Computed values

MS2 run on A15 Cr3Ir finished: electronic DOS in a window of about ±0.2 eV centered on the Fermi energy = 1.352 states/eV per atom
DFT (LDA) run on C1 Ga1 Nb1 Ta1 (Pm, No. 6) finished: electronic DOS in a window of about ±0.2 eV centered on the Fermi energy = 0.351 states/eV per atom
DFT (LDA) run on Mn1 Nb5 Pt4 (P4/mmm, No. 123) (remark: doubtful) finished: electronic DOS in a window of about ±0.2 eV centered on the Fermi energy = 0.939 states/eV per atom
WC run on C4 Pb1 Si4 Sn1 (Cm, No. 8) finished: electronic DOS in a window of about ±0.2 eV centered on the Fermi energy = 0.151 states/eV per atom
DFT-PBEsol run on Al3 Hf4 (P6/mmm, No. 191), (0001) in-plane biaxial strain of +4.5%, no out-of-plane cell relaxation finished: electronic DOS in a window of about ±0.2 eV centered on the Fermi energy = 0.427 states/eV per atom, strain energy per atom = 66.23 meV/atom, mean in-plane normal stress in the tension-positive convention = 11.46 GPa
revTPSS run on VCrB2 (Amm2), +2.25% biaxial strain in the (001) plane finished: electronic DOS in a window of about ±0.2 eV centered on the Fermi energy = 0.579 states/eV per atom, ⟨vF⟩ = 3.387 10⁵ m/s
DFT-r2SCAN run on Cu1 Ni1 Pd2 Sn4 (C2/m, No. 12), -1.2% [001] uniaxial strain finished: electronic DOS in a window of about ±0.2 eV centered on the Fermi energy = 0.444 states/eV per atom, strain energy per atom = 0.581 meV/atom, uniaxial stress (+ tensile, − compressive) = -0.811 GPa
DFT-r2SCAN run on Ag1 Cu4 Ir1 (P3m1, No. 156), +1% [11-20] uniaxial strain (remark: doubtful: the average over energy may be far from the value at the Fermi level itself, and can even change the other way) finished: electronic DOS in a window of about ±0.2 eV centered on the Fermi energy = 0.510 states/eV per atom
SCAN run on SrNiPdSi (P-3m1) finished: electronic DOS in a window of about ±0.2 eV centered on the Fermi energy = 0.508 states/eV per atom
BLYP run on Al1 Ga1 Sb5 Tl3 (Imm2, No. 44), under biaxial strain of +0.8% in the (010) plane finished: electronic DOS in a window of about ±0.2 eV centered on the Fermi energy = 0.070 states/eV per atom
SCAN run on Mg2 Sn1 Te3 (P-3m1, No. 164) finished: electronic DOS in a window of about ±0.2 eV centered on the Fermi energy = 0.021 states/eV per atom
DFT-PBEsol run on Co1 Cu3 Ni4 (Cmm2, No. 35) finished: electronic DOS in a window of about ±0.2 eV centered on the Fermi energy = 1.167 states/eV per atom, electron spin polarization in an energy window around EF = -66.34 %, largest on-site spin moment = 1.627 μ_B
DFT-PBEsol run on Au1 Ni1 (R-3m, No. 166) finished: electronic DOS in a window of about ±0.2 eV centered on the Fermi energy = 1.298 states/eV per atom, ⟨vF⟩ = 2.901 10⁵ m/s, electron spin polarization in an energy window around EF = -65.87 %, largest on-site spin moment = 0.422 μ_B
DFT (LDA) run on Sc1 Ta1 Zr6 (P-6m2, No. 187) finished: electronic DOS in a window of about ±0.2 eV centered on the Fermi energy = 1.097 states/eV per atom
DFT (LDA) run on PtTe2 (platinum ditelluride) (P63/mmc, No. 194) finished: electronic DOS in a window of about ±0.2 eV centered on the Fermi energy = 0.451 states/eV per atom
DFT-HSE06 run on Ag1 Fe1 Pd3 (Cmcm, No. 63) finished: electronic DOS in a window of about ±0.2 eV centered on the Fermi energy = 0.275 states/eV per atom, electron spin polarization in an energy window around EF = -21.97 %, largest on-site spin moment = 3.667 μ_B
DFT (LDA) run on As1 Pb2 Sb3 Sn2 (C2, No. 5), fixed Cd2Sn2AsSb3 cell finished: electronic DOS in a window of about ±0.2 eV centered on the Fermi energy = 0.338 states/eV per atom
WC run on Pt5S (C2/m) finished: electronic DOS in a window of about ±0.2 eV centered on the Fermi energy = 0.849 states/eV per atom
DFT-PBEsol run on ZrTi3Ge2 (Fmm2), +0.8% uniaxial strain along [100] finished: electronic DOS in a window of about ±0.2 eV centered on the Fermi energy = 0.636 states/eV per atom, strain energy per atom = 0.757 meV/atom, uniaxial stress (+ tensile, − compressive) = 1.599 GPa
r2SCAN+SOC run on L12 PtCu3, +3% [110] uniaxial strain, lateral dimensions fixed finished: electronic DOS in a window of about ±0.2 eV centered on the Fermi energy = 0.449 states/eV per atom
SOGGA11 run on Co2B (dicobalt boride) (I4/mcm, No. 140), -0.5% [110] uniaxial strain finished: electronic DOS in a window of about ±0.2 eV centered on the Fermi energy = 1.137 states/eV per atom, electron spin polarization in an energy window around EF = -51.75 %, largest on-site spin moment = 1.026 μ_B, strain energy per atom = 0.149 meV/atom, uniaxial stress (+ tensile, − compressive) = -1.306 GPa [expt.: unstrained Co2B (tetragonal I4/mcm): ordered moment 0.76 μB (for Co, magnetization)]
WC run on Ag1 Pt4 U1 (F-43m, No. 216) (remark: doubtful: the cells may be in different spin or electronic states, so their differences needn't come from the stated change) finished: electronic DOS in a window of about ±0.2 eV centered on the Fermi energy = 1.225 states/eV per atom
DFT (LDA) run on Ag2 B1 Pd6 (Fm-3m, No. 225) finished: electronic DOS in a window of about ±0.2 eV centered on the Fermi energy = 0.429 states/eV per atom
PBEsol+U run on Gd2C (digadolinium carbide) (R-3m, No. 166), -3% [0001] uniaxial strain finished: electronic DOS in a window of about ±0.2 eV centered on the Fermi energy = 0.554 states/eV per atom, ⟨vF⟩ = 3.216 10⁵ m/s, electron spin polarization in an energy window around EF = -12.42 %, largest on-site spin moment = 7.071 μ_B